PET-OMat-S (machine-learned potential) gives VBiTe4 (space group No. 10) (remark: doubtful: it relaxed to a cell whose proportions differ from the given one's by over 8%) a volume per atom of 31 Å^3/atom.
r2SCAN predicts that HfSc2SrO6 (space group No. 26) has a calculated band-gap energy of 4.4 eV.
PBE0@PBE predicts that 2H-WSSe has a calculated minimum vertical band gap of 2.914 eV. When WSSe (alloy, P63/mmc) is measured, the optical gap is 1.77 eV (1 layer, micro-photoluminescence peak).
PBE gives Ni2Co2GeSi3 (space group No. 6) (+2.4% isotropic strain within the (001) plane) a N(E) within ~0.2 eV of EF of 0.391 states/eV per atom, a strain energy Es of 11.97 meV/atom and an avg. in-plane stress (+ = tension) of 6.335 GPa.
SevenNet-l3i5 (machine-learned potential) predicts that TaTiPb2O6 (space group No. 123) has a GH of 72.33 GPa, a polycrystalline Young's modulus (Hill) of 188.0 GPa, an elastic modulus C11 of 306.7 GPa, an elastic modulus C12 of 103.6 GPa, an elastic modulus C13 of 91.07 GPa and an elastic modulus C33 of 235.9 GPa.
PBE gives Cd3MgO4 (space group No. 221) a formation energy per atom of -1.4 eV/atom.
PBEsol predicts that TaTi2CoSi4 (space group Pmmm) has a formation energy per atom of -0.4 eV/atom.
LDA gives beta-TaNO (space group No. 14) (+1.5% [100] uniaxial strain, lateral dimensions fixed) a me* of 0.87 m_0.
PET-OMat-S (machine-learned potential) predicts that IrPtSi2 (space group P21/m) (-3.6% biaxial strain in the (001) plane) has a strain energy Es of 45.24 meV/atom and an avg. in-plane stress (+ = tension) of -14.10 GPa.
PBEsol gives NbMnP (space group Pnma) a net magnetic moment μ of 0.3 μB/atom.
PBEsol gives SnNiCu2 (space group No. 38) (ε_[100] = +1.5%, uniaxial) a lattice parameter along the a axis of 4.316 Å, a cell length b of 5.403 Å, a length of lattice vector c of 9.169 Å, a calculated density of 9.459 g/cm3, an average nearest-neighbor distance of 2.562 Å and a smallest first-neighbour distance of copper of 2.510 Å.
LDA predicts that InAlO3 (space group Pm-3m) has a bulk modulus B of 208 GPa.
PBE gives AlNbHfC (space group No. 186) a calculated density of 8.284 g/cm3 and an average nearest-neighbor distance of 2.386 Å.
revPBE gives D022 Mn3Ga (space group I4/mmm) (+3% uniaxial strain along [100]) a N(E) within ~0.2 eV of EF of 0.775 states/eV per atom, a mean carrier speed at the Fermi energy of 2.967 10⁵ m/s, a degree of spin polarisation around EF of -48.62 % and a largest single-site spin moment (m_max) of 2.643 μ_B. Measurements on unstrained Mn3Ga (I4/mmm) find an ordered moment of 2 μB (powder, for Mn, neutron diffraction).
PBE gives BaSe (space group Fm-3m) (on the lattice of BaTe) a Poisson's ratio νH in the Hill approximation of 0.156, a polycrystalline longitudinal sound velocity of 2.822 km/s, a transverse acoustic velocity vT in polycrystalline form of 1.801 km/s and an elastic-constant Debye temperature TD of 166.9 K.
PET-OMAD-S (machine-learned potential) gives AlIn6As7 (space group No. 119) an elastic modulus C44 of 34.72 GPa, a Poisson's ratio νH in the Hill approximation of 0.295, a Vickers hardness (empirical model) of 3.954 GPa, a polycrystalline longitudinal sound velocity of 4.099 km/s, a transverse acoustic velocity vT in polycrystalline form of 2.209 km/s and an elastic-constant Debye temperature TD of 243.5 K.